Calculated properties

| Formula | Space group | Case | Functional | Remark | Result | experiment |
|---|---|---|---|---|---|---|
| Bi$_{2}$O$_{2}$Se | #139 | neutral V$_\text{O}$, 25-atom supercell | DFT-PBEsol | - | average outward displacement of the defect's nearest neighbors -0.037 Å; largest host-atom relaxation distance 0.042 Å | - |
| NbTaC2 | P4/mmm | (110) surface, 11.1 Å film | revPBE | - | mean density of states in a window of roughly ±0.2 eV centred on E$_{F}$ 0.349 states/eV per atom | - |
| CeTh$_{2}$O$_{6}$ | #71 | (001) surface, 17.5 Å slab | r2SCAN+D4 | - | E$_{vac}$ − E$_{CBM}$ 2.64 eV | - |
| Co$_{2}$LiO$_{4}$ | #74 | - | DFT-PBEsol | - | cell length a 5.555 Å; b-axis length 5.659 Å; c-axis lattice parameter 7.990 Å | - |
| B$_{2}$NP | #156 | neutral V$_\text{B}$ (3-fold site), 36-atom supercell | GFN1-xTB (tight binding) | - | calculated largest eigenvalue gap in the neighborhood of the Fermi level 1.031 eV; calculated E$_{gap}$ (HOMO-LUMO) 0.000 eV | - |
| Al$_{6}$Pt$_{3}$NiRu$_{2}$ | #8 | - | DFT-r2SCAN | - | average bond length from Ni to its 14 closest atoms 2.759 Å; average bond length from Pt to its 14 closest atoms 2.779 Å | - |
| SnSiO4 | I41/amd | Ta substituting for Sn, 16.7% Ta | DFT-PBE | - | cell length a 6.605 Å; c-axis lattice parameter 6.121 Å; average distance from the dopant site to its 8 nearest neighbors 2.135 Å; relative change in mean atomic volume 1.179 % | - |
| TaWS$_{4}$ | #164 | neutral S$_\text{W}$, 48-atom simulation cell, with respect to the elemental phases | DFT-r2SCAN | doubtful: it includes the strain energy of another functional's geometry | defect formation energy 6.67 eV | - |
| 2H-TaS$_{2}$ | #194 | 2D slab, 4L | rVV10 | - | vacuum work function 6.09 eV | TaS2 (P63/mmc): work function 5.6 eV |
| Na3Li3CdBr8 | C2/m | - | DFT-PBEsol | - | G$_{H}$ 11.54 GPa; aggregate Young's modulus Y (VRH) 29.21 GPa; highest phonon frequency at q = 0 for the cell used in the calculation 273.1 cm-1; ΔH$_{mix}$ relative to Na$_{6}$CdBr$_{8}$ (Fm$\bar{3}$m) and Li$_{6}$CdBr$_{8}$ (Fm$\bar{3}$m) 17.15 meV per atom | - |
| brookite (TiO$_{2}$) | - | - | DFT-HSE06 | - | calculated E$_{gap}$ 3.86 eV | band gap 3.0 eV (brookite) |
| SrH2 | Fm-3m | (110) surface, 10.4 Å film | DFT-PBE | - | calculated E$_{gap}$ 1.45 eV | - |
| ZnCd$_{2}$S$_{2}$Se | #44 | (100) surface, 8.1 Å slab | HSE06@PBE | - | E$_{vac}$ − E$_{VBM}$ 6.60 eV | - |
| Sn$_{3}$SiGe$_{4}$ | #215 | - | DFT-PBEsol | - | V/N 27.6 Å^3/atom | - |
| B1 SrTe | - | - | PET-OMat-S (machine-learned potential) | - | V/N 38.0 Å^3/atom | - |
| MgO | #216 | (110) surface, 16.3 Å slab | rigid-ion Morse (force field) | - | surface formation energy 1.28 J/m^2 | MgO (Fm-3m): mean surface energy 1 J/m² (298 K) |